DFT results

formula; symmetry; case; experimental value; theory; remark; result
La₃GaO; Pm3̄m; -; -; mBEEF; -; formation energy -1.49 eV atom⁻¹
Ga2AlNP2; I-4m2; -2.4% biaxial strain in the (001) plane; -; SCAN0; -; calculated smallest direct gap 2.174 eV
MgZrIrTl; F4̄3m; -; -; SCAN; -; volume 17.8 Å³ per atom
HfPd₃Au₂; Cmmm; -; -; HSE12; -; calculated energy band gap 0.00 eV
L10 AuCu; P4/mmm; [110] axis strained uniaxially by -1%; -; PBEsol; without LO-TO splitting; maximum zone-center phonon frequency (no LO-TO splitting) 205 1/cm
Ca₂Sn₃Zn; P1; -; -; SOGGA; -; DOS within ~0.4 eV of E_F 0.463 states/eV per atom
2H-GaP; -; (112̄0) biaxial strain, ε_∥ = +1.5%, ε_⊥ = 0; unstrained GaP (zincblende, F-43m): static permittivity = 11.1 (298 K); PBEsol; doubtful; ε_s 12.7
IrRh₂Al₃; P4/mmm; -; -; AM05+SOC; -; formation energy -1.03 eV atom⁻¹
AsP₅; Cm; -; -; PET-MAD-S 1.6+D3(BJ) (machine-learned potential); -; "minimum optical phonon frequency ω_min at the Γ point (imaginary modes negative) 79.83 1/cm; Tr(κ_L)/3 at room temperature 19.16 W/(m K); direction-averaged lattice contribution to the thermal conductivity at room temperature with every element isotopically pure 19.16 W/(m K)"
YLaIrZn; F4̄3m; -; -; HSE06; without LO-TO splitting; maximum zone-center phonon frequency (no LO-TO splitting) 152 1/cm
BeNbOsGa; F4̄3m; -; -; CAM-B3LYP; -; calculated energy band gap 3.04 eV
In₃Al₂As₅; R3m; [0001] axis strained uniaxially by +1.5%; -; PBEsol; -; minimum optical phonon frequency ω_min at the Γ point (imaginary modes negative) 33.34 1/cm
LaLuO3; Pnma; -; -; r2SCAN; -; longest O–X distance (X = first-shell neighbor) 2.531 Å
HgI; I4/mmm; -; band gap = 2.37 eV (at 300 K, by optical absorption, on a single crystal); SCAN0; -; calculated energy band gap 2.48 eV
Mg₂V₂O₇; C2/m; (100) plane strained biaxially by -0.5%; -; HSE06; -; calculated energy band gap 4.04 eV
Au₃O; P3̄1m; -; -; PBEsol; -; volume 15.3 Å³ per atom
ZrSeS; P2/m; -; -; LDA; doubtful: it includes the strain energy of another functional's geometry; formation energy -1.51 eV atom⁻¹
HfTiSb; P4/nmm; -; -; r2SCAN; -; intrinsic resistivity at 300 K 24.6 μΩ-cm
NbTe₂Cl₂; C2/m; -; -; rVV10; -; volume 27.5 Å³ per atom
TiRhAl; P6₃/mmc; -; -; HSE06; -; DOS within ~0.2 eV of E_F 0.494 states/eV per atom
CsCN; Pmmn; -; -; HSE06; doubtful; hole eff. mass (directional harmonic avg.) 2.302 mₑ
Cu₃O; P3̄1m; -; -; LDA (VWN); -; DOS within ~0.2 eV of E_F 0.232 states/eV per atom
AgTaNbMo₃; Cmm2; -; -; r2SCAN; -; intrinsic resistivity at 300 K 25.5 μΩ-cm
SnHf₂SiO₈; P2/m; -; -; HSE06; -; calculated smallest direct gap 4.053 eV
In₄BiSb₃; I4mm; -; -; PBEsol; -; volume 28.0 Å³ per atom
K₂ZrTaO₆; Fm3̄m; -; -; HSE06; -; volume 13.6 Å³ per atom
CsGaSbH; P3m1; -; -; RPA@r²SCAN; -; formation energy -0.40 eV atom⁻¹
RbLi₂F₃; I4/mmm; -; -; r²SCAN-L; -; volume 12.0 Å³ per atom
Cd₃SnSeTe₃; P4/mmm; -; -; LDA; doubtful: it includes the strain energy of another functional's geometry; formation energy -0.26 eV atom⁻¹
Al₂S₂Te; I4₁md; -; -; PBEsol; -; "elastic stiffness constant C13 14.98 GPa; elastic stiffness constant C33 51.66 GPa; elastic stiffness constant C44 21.77 GPa; Hill-averaged Poisson ratio 0.210; longitudinal sound speed in the polycrystalline material 4.080 km s⁻¹; aggregate shear-wave velocity V_S 2.472 km s⁻¹"
CaLuNO; Pmma; -; -; PBEsol; -; "hole eff. mass (directional harmonic avg.) 0.481 mₑ; shear modulus (VRH average) 46.48 GPa; Young's modulus (Voigt–Reuss–Hill average) 122.6 GPa; Hill-averaged Poisson ratio 0.318; longitudinal sound speed in the polycrystalline material 5.197 km s⁻¹"
TaNbMn; Ima2; -; -; LDA; -; DOS within ~0.4 eV of E_F 1.158 states/eV per atom